DFT results

compound  space group  case  method  remark  result  measured
monoclinic Fe4CoPd  Pm, no. 6  -  PET-OMat-S (machine-learned potential)  -  bulk modulus B 170 GPa  -
3C-SiC  -  under uniaxial strain of -2.4% in the [001] direction  EDIP (force field)  -  strain-induced change in total energy 6.145 meV atom⁻¹; uniaxial stress σ (positive in tension) -7.848 GPa  -
trigonal Sn2Si4C5Ge  P3m1, no. 156  -  PET-OMat-S (machine-learned potential)  -  arithmetic mean of the Voigt and Reuss shear moduli 78.93 GPa; Young's modulus E in the Hill approximation 198.8 GPa; elastic stiffness constant C11 244.8 GPa; elastic stiffness constant C12 75.66 GPa; elastic stiffness constant C13 76.62 GPa; elastic stiffness constant C33 296.1 GPa  -
monoclinic Ti2SiGe  C2/m, no. 12  under biaxial strain of +2% in the (001) plane  r²SCAN  -  density of states within about 0.2 eV of the Fermi energy 0.547 states/eV per atom; strain-induced change in total energy 8.332 meV atom⁻¹; mean in-plane stress (negative in compression) 4.440 GPa  -
monoclinic Al2AsSb  Cm, no. 8  under biaxial strain of -0.8% in the (100) plane  GGA-PBEsol  -  strain-induced change in total energy 1.441 meV atom⁻¹; mean in-plane stress (negative in compression) -1.078 GPa  -
tetragonal Hf3ZrO8  P-4m2, no. 115  under biaxial strain of +1.6% in the (100) plane  GW (G0W0 from PBE)  -  theoretical lowest direct band-gap energy E_dir 5.971 eV  -
ilmenite-type MgTiO3  -  -  GGA-PBE  -  lowest zone-center optical phonon frequency (negative if imaginary) 213.6 1/cm  -
Sc2GaAlN4  Cm  -  WC  -  theoretical bandgap energy 0.96 eV  -
orthorhombic Ni2MoWSi8  C222, no. 21  -  MACE-MPA-0 (machine-learned potential)  doubtful: it relaxed to a cell whose proportions differ from the given one's by over 8%; without LO-TO splitting  maximum zone-center phonon frequency (no LO-TO splitting) 336 1/cm  -
trigonal AgAuB2C2  P-3m1, no. 164  -  GGA-PBEsol  doubtful: it includes the strain energy of another functional's geometry  formation energy 0.39 eV per atom  -
wurtzite ZnSe  P63mc  -  MACE-MPA-0+D3(BJ) (machine-learned potential)  -  formation energy -0.69 eV per atom  ZnSe (F-43m): formation enthalpy -163 kJ/mol (298 K)
orthorhombic Cr2AsBr2I  Pmm2, no. 25  -  LDA  -  average volume per atom 23.7 Å3/atom  -
trigonal Zr5S9Se  P3m1, no. 156  -  GGA-PBE  doubtful: the gap is so narrow that the bands may be inverted  average electron effective mass 0.56 m₀  -
monoclinic NbTi5O12  C2/m, no. 12  -2.4% biaxial strain in (001), no Poisson relaxation  GGA-PBEsol  -  strain-induced change in total energy 21.88 meV atom⁻¹; mean in-plane stress (negative in compression) -14.10 GPa  -
tetragonal PbTiO3  -  -  GGA-PBE  -  lattice constant a 3.837 angstrom; unit cell dimension c 4.754 angstrom; crystal density 7.189 g/cc; mean nearest-neighbor separation 1.990 angstrom; minimum distance from Pb to any other atom 2.492 angstrom  a = 3.896 Å (perovskite cell, c/a 1.063), density 7.82 g/cm³ (macedonite, tetragonal perovskite)
orthorhombic TaVO5  Pmn21, no. 31  under biaxial strain of +0.8% in the (010) plane  PBE0+D3(BJ)  -  theoretical bandgap energy 3.89 eV  -
tetragonal Na2La2Si3O10  I4/mmm, no. 139  -  GGA-PBEsol  -  elastic stiffness constant C13 93.44 GPa; elastic stiffness constant C33 202.9 GPa; elastic stiffness constant C44 75.53 GPa; ν_VRH 0.258; longitudinal wave velocity of the polycrystalline aggregate 7.291 km/s; isotropic aggregate V_S 4.162 km/s  -
Mo9PtNiCu  P4mm  +0.8% biaxial strain in the (001) plane  MACE-MPA-0 (machine-learned potential)  -  average volume per atom 15.0 Å3/atom  -
PbSbAsO6  P312  +2% biaxial strain in the (0001) plane  GW (G0W0 from PBE)  -  theoretical lowest direct band-gap energy E_dir 3.699 eV  -
rhombohedral Hf2ZrS6  R-3, no. 148  -  PBE+D3(BJ)  -  average volume per atom 21.6 Å3/atom  -
monoclinic InGa6AlN8  Cm, no. 8  under uniaxial strain of +3% in the [100] direction  LAK  -  hole eff. mass (directional harmonic avg.) 0.657 m₀  -
rhombohedral InGa3Al2N6  R3, no. 146  under biaxial strain of -3% in the (0001) plane  PET-OMAD-S (machine-learned potential)  -  strain-induced change in total energy 27.11 meV atom⁻¹; mean in-plane stress (negative in compression) -12.84 GPa  -
wurtzite HgSe  P63mc  -  GGA-PBEsol  doubtful  arithmetic mean of the Voigt and Reuss shear moduli 12.93 GPa; Young's modulus E in the Hill approximation 35.77 GPa; elastic stiffness constant C11 69.22 GPa; elastic stiffness constant C12 46.81 GPa; elastic stiffness constant C13 36.52 GPa; elastic stiffness constant C33 81.23 GPa  HgSe (F-43m): shear modulus 14.8 GPa (isotropic average of measured elastic constants)
monoclinic CoFe3B4  Pm, no. 6  -  GGA-PBE  -  shortest B–neighbor distance in the first coordination shell 1.797 angstrom; maximum first-shell B–neighbour separation r_max 1.805 angstrom  -
trigonal Te  P3121, no. 152  under biaxial strain of +0.5% in the (0001) plane  PET-MAD-S 1.6 (machine-learned potential)  without LO-TO splitting  maximum zone-center phonon frequency (no LO-TO splitting) 139 1/cm  unstrained Te (crystalline tellurium (helical chains), P3121): highest zone-centre phonon 144 cm⁻¹ (Raman spectroscopy)
tetragonal HfH2  -  -  GGA-PBE  -  formation energy -0.50 eV per atom  formation enthalpy -132.7 kJ/mol
L10 NiFe  P4/mmm, no. 123  under uniaxial strain of +1.5% in the [001] direction, other dimensions fixed  revPBE  -  density of states within about 0.2 eV of the Fermi energy 0.635 states/eV per atom; mean magnitude of the group velocity on the Fermi surface 4.600 10⁵ m/s; DOS spin polarization near E_F -45.65 %; largest local spin magnetic moment μ_spin 2.679 Bohr magnetons  unstrained Fe0.5Ni0.5 (alloy, Fm-3m): ordered moment 2.54 μB (single crystal, for Fe, 300 K, disordered, neutron scattering)
hexagonal IrNiGe  P63/mmc, no. 194  -  LDA  -  formation energy -0.11 eV per atom  -
Ga4TeSe2S  -  two-dimensional (2D) nanosheet  GLLB-SC  -  hole eff. mass (directional harmonic avg.) 0.230 m₀  -
1T-HfS2  P-3m1  -  PBE+D3(BJ)  -  average volume per atom 21.6 Å3/atom  -
trigonal NbW2MoS8  P3m1, no. 156  under biaxial strain of -2% in the (0001) plane  GFN1-xTB (tight binding)  -  average volume per atom 16.4 Å3/atom  -
monoclinic Cu3Zn2Al5  Cm, no. 8  under uniaxial strain of -1.2% in the [001] direction  PET-OMAD-S (machine-learned potential)  -  average volume per atom 14.4 Å3/atom  -